Simulation summary

GGA-PBEsol run on Li2TaNbO6 in R3 finished: E_form = -2.71 eV per atom
LAK run on GeSb2STe3 in R3m (remark: doubtful: it includes the strain energy of another functional's geometry) finished: E_form = 0.00 eV per atom
SCAN run on W2MoSi3Ge3 in C2 (remark: doubtful: it includes the strain energy of another functional's geometry) finished: E_form = -0.06 eV per atom
r²SCAN run on Sn4S5Te3 in R3m finished: E_form = -0.33 eV per atom
GGA-PBEsol run on Li2H2SO5 in P2_1 finished: E_form = -1.73 eV per atom [experiment: formation enthalpy -414.2 kcal/mol (298 K)]
MACE-MPA-0 (machine-learned potential) run on HfZr2TiSi4 in Pm finished: E_form = -0.86 eV per atom
MACE-MPA-0+D3(BJ) (machine-learned potential) run on Cd5HgS6 in Pm finished: E_form = -0.60 eV per atom
GGA-PBEsol run on ordered Al0.25In0.75 in Pm-3m finished: E_form = 0.11 eV per atom
r2SCAN+D3(BJ) run on Al5PAs3Sb in Cm (remark: doubtful: it includes the strain energy of another functional's geometry) finished: E_form = -0.52 eV per atom
GGA-PBE run on HfTeS2 in P21/m, sheet, 1 layer (remark: doubtful: it includes the strain energy of another functional's geometry) finished: E_form = -1.07 eV per atom
MACE-MPA-0 (machine-learned potential) run on AlInP6O18 in P1 finished: E_form = -2.39 eV per atom
GGA-PBE run on ordered PtGe0.5Si0.5 in Pmn2_1 (remark: doubtful: it includes the strain energy of another functional's geometry) finished: E_form = -0.55 eV per atom
MACE-MPA-0 (machine-learned potential) run on Cs2AgInCl6 double perovskite in Fm-3m finished: E_form = -1.51 eV per atom
SevenNet-l3i5 (machine-learned potential) run on TiNbRu4Al2 in R-3m finished: E_form = -0.73 eV per atom
r²SCAN run on TiMo3Fe8 in P3m1 (remark: doubtful: it includes the strain energy of another functional's geometry) finished: E_form = 0.37 eV per atom
r²SCAN run on MgZn2O3 in Cm (remark: doubtful: it includes the strain energy of another functional's geometry) finished: E_form = -2.08 eV per atom
GGA-PBEsol run on bismuth manganite in R3c finished: E_form = -1.47 eV per atom
r²SCAN run on PbSn2SSe2 in P3m1 finished: E_form = -0.50 eV per atom
PBE+D3(BJ) run on BiSbSeTe2 in C2/m finished: E_form = -0.25 eV per atom
SCAN run on Sr4MgZnN4 in Cmmm finished: E_form = -0.71 eV per atom
DFT-LDA run on BiSeI in Pnma finished: E_form = -0.56 eV per atom [experiment: formation enthalpy -102.7 kJ/mol (powder, 298 K, EMF of concentration cells)]
GGA-PBE run on Fe6AlAsN2 in I-42m finished: E_form = -0.16 eV per atom
GGA-PBEsol run on CrNi2S4 in Fd-3m finished: E_form = -0.47 eV per atom
DFT-LDA run on Zr2N2ClBr in R3m finished: E_form = -2.32 eV per atom